DFT results

Within rVV10, In substituting for Mo in TaWMo2Se8 (Imm2) (1 in 4) is found to have a substitution energy E_sub of 3.9 eV.
PtIr2Ge4 (C2/m, no. 12) was studied in r²SCAN, where its heat of formation equals -0.3 eV/atom.
Within rVV10, a 2D slab of Pt2Se3Te (C2/m, no. 12) (1 layer) is found to have an ionization potential (IP) of 5.3 eV.
Within HSE06, TiNb2Mo6 (P-1) (remark: doubtful: it includes the strain energy of another functional's geometry) is found to have a heat of formation of -0.1 eV/atom.
BiMnS2Cl (Pnma, no. 62) was studied in HSE06 (remark: not the ground state), where its mean atomic volume equals 23 Å³ per atom. Experiment gives it a volume of 22.68 Å³/atom (diffraction).
Within r²SCAN, V_Al^0 in AlPtTa (F-43m, no. 216) (24-atom cell, from the pure elements) is found to have an E_form of 4.4 eV.
the CuPt2Y (100) surface (I4/mmm, no. 139) (4.1 Å film) was studied in HSE06, where its E_vac − EF equals 3.7 eV.
the Zn4AgSr5 (110) surface (P4/mmm, no. 123) (10.7 Å film) was studied in HSE06 (remark: doubtful), where its N(E) within ~0.2 eV of EF equals 0.726 states/eV per atom.
Within r²SCAN, Cs2TeCl4Br2 (I4/mmm, no. 139) is found to have a hole effective mass mh* harmonically averaged over directions of 1.497 m_0.
the Rb2AsOF5 (100) surface (I4mm, no. 107) (5.9 Å film) was studied in PBEsol, where its E_vac − E_CBM equals 2.7 eV.
Within r²SCAN-L, V3TiO8 (Immm, no. 71) is found to have a computed bandgap energy of 0.0 eV.
Within PBEsol, Se substituting for Sb in Sr2SbBr (R-3m) (1 in 7) (remark: doubtful) is found to have a substitution energy E_sub of -1.6 eV.